DFT results

AgMg₂GaSe₄ (Pmn2₁) (+3.6% (010) biaxial strain, out-of-plane dimension fixed) was studied in r²SCAN, where its direction-averaged hole mass mh (harmonic mean) equals 0.582 m₀, its total energy per atom referenced to zero strain equals 23.02 meV atom⁻¹ and its half-trace of the in-plane stress tensor (compression negative) equals 3.759 GPa.
Within PBEsol, AgNO₃ (R3m) is found to have a calculated bandgap energy of 1.4 eV.
CuInW2O8 (P2) (-2% uniaxial strain along [001]) was studied in PBEsol, where its first-shell Cu bond distance (max.) equals 2.392 Å.
Within PBEsol, a two-dimensional crystal of TaMoS₄ is found to have a work function Φ of 6.0 eV.
Within r²SCAN, HfZr₂GeO₈ (C222) is found to have a formation energy from the elements of -3.3 eV atom⁻¹.
Within PET-OMat-S (machine-learned potential), delta-ZrH₂ (remark: without LO-TO splitting) is found to have an ω_max(Γ) of 1211 1/cm.
In2ScAlN4 (Cm) (+2% uniaxial strain along [100]) was studied in r²SCAN, where its first-shell Sc bond distance (max.) equals 2.173 Å and its average transverse strain equals -0.612 %.
WMo₃S₄Se₄ (Pm) (-3% (001) biaxial strain, out-of-plane dimension fixed) was studied in PET-OMAD-S+D3(BJ) (machine-learned potential), where its total energy per atom referenced to zero strain equals 29.18 meV atom⁻¹ and its half-trace of the in-plane stress tensor (compression negative) equals -9.432 GPa.
Within r²SCAN, Mg₃ZnSe₄ (R3̄m) is found to have a calculated bandgap energy of 1.4 eV.
Within PBEsol, BaSrHf₂O₆ (P4/mmm) (ε_biax = -0.8% in the (110) plane) is found to have a calculated minimum direct band gap of 3.778 eV.
Within PBE0, In₄O₄SeS (P6̄m2) (+1% (0001) biaxial strain, out-of-plane dimension fixed) is found to have a calculated minimum direct band gap of 0.611 eV.
PbFe₂SnO₆ (P4/mmm) was studied in PBE, where its volume per atom equals 11 A^3/atom.
IrAgCuAl₉ (P4mm) was studied in LDA, where its volume per atom equals 15 A^3/atom.
A sheet of CdMgCl4 was studied in PBE+D3(BJ), where its EA equals 3.7 eV.
Li2BiNbO6 (R-3) was studied in PBEsol, where its calculated bandgap energy equals 1.3 eV.
HfZr₂TiSe₈ (P4̄m2) was studied in SevenNet-0 (machine-learned potential), where its G_VRH equals 17.87 GPa, its Young's modulus E in the Hill approximation equals 50.52 GPa, its elastic stiffness constant C11 equals 120.9 GPa, its elastic stiffness constant C12 equals 101.2 GPa, its elastic stiffness constant C13 equals 73.68 GPa and its elastic stiffness constant C33 equals 141.1 GPa.
GaInAsSb (R3m) was studied in PBE, where its G_VRH equals 26.41 GPa, its Young's modulus E in the Hill approximation equals 66.65 GPa, its elastic stiffness constant C11 equals 86.30 GPa, its elastic stiffness constant C12 equals 29.91 GPa, its elastic stiffness constant C13 equals 23.20 GPa and its elastic stiffness constant C33 equals 94.30 GPa.
KAgN2O4 (Cm) was studied in SevenNet-l3i5+D3(BJ) (machine-learned potential), where its G_VRH equals 4.51 GPa, its Young's modulus E in the Hill approximation equals 12.46 GPa, its Poisson's ratio νH in the Hill approximation equals 0.380, its polycrystalline longitudinal sound velocity equals 2.797 km/s, its speed of sound (shear waves, polycrystal) equals 1.229 km/s and its Debye temperature (elastic) equals 161.9 K.
Within Stillinger-Weber (force field), HgTe (P6₄22) (remark: without LO-TO splitting) is found to have an ω_max(Γ) of 156 1/cm. As measured, HgTe (zinc blende, F-43m) has a highest zone-centre phonon of 116 cm⁻¹ (film, 1.5 K, resonant Raman scattering).
Fe₂AlO₄ spinel (+3.6% shear deformation between [001] and [110]) was studied in PBEsol, where its magnetization M equals 1.3 μB per atom.
Within MACE-MPA-0 (machine-learned potential), GaBP2 (P3m1) is found to have an elastic stiffness constant C44 of 45.62 GPa, a Poisson's ratio νH in the Hill approximation of 0.288, an empirically predicted hardness HV of 6.975 GPa, a polycrystalline longitudinal sound velocity of 6.420 km/s, a speed of sound (shear waves, polycrystal) of 3.504 km/s and a Debye temperature (elastic) of 464.4 K.
Within PBEsol, HfZr₂TiO₈ (I4̄) (ε_biax = +1% in the (001) plane) is found to have a calculated minimum direct band gap of 3.428 eV.
A two-dimensional crystal of ZrSnSe₄ (uniaxial strain of +4.8% in the sheet plane, transverse to the shortest primitive vector, no Poisson relaxation) was studied in RPBE, where its work function Φ equals 5.9 eV.
Within PBE, Ba₂ZrSnO₆ (Fm3̄m) (uniaxially strained by +1.5% along [111]) is found to have a calculated minimum direct band gap of 3.708 eV. In the lab, unstrained BaZr0.5Sn0.5O3 (alloy, Pm-3m) shows a band gap of 4.2 eV (UV-vis diffuse reflectance at room temperature).
Within PBEsol, SnSiGe₂ (P3m1) (P3m1 ordered phase, 17% dissimilar pairs) is found to have a crystallographic density Dx of 4.889 g/cm³, a mean NN distance of 2.482 Å, an a of 4.123 Å and a unit cell dimension c of 20.21 Å.
Within PBEsol, LiAg3O2 (Ibam) (+1.12% shear strain between [010] and [001]) is found to have a calculated minimum direct band gap of 0.820 eV.
Within PBEsol, AgCl (P6₃mc) is found to have a direction-averaged hole mass mh (harmonic mean) of 0.731 m₀.
In₄P₃As (Cm) (ε_biax = +0.5% in the (010) plane) was studied in PBEsol, where its calculated bandgap energy equals 0.2 eV.
Within r²SCAN, GaAl₂B₂As₅ (Imm2) is found to have a formation energy from the elements of -0.2 eV atom⁻¹.
δ-HfN was studied in r²SCAN, where its DOS within ~0.2 eV of EF equals 0.294 states/eV per atom and its average vF equals 11.20 10⁵ m/s.
W2MoSi6 (C222) (-3.6% biaxial strain in the (010) plane) was studied in PET-OMat-S (machine-learned potential), where its min. optical phonon freq. at Γ (imag. as negative) equals 145.3 1/cm.
Co4GePt (P-6m2) (on the lattice of Co4GeSi) was studied in r²SCAN, where its magnetization M equals 1.1 μB per atom.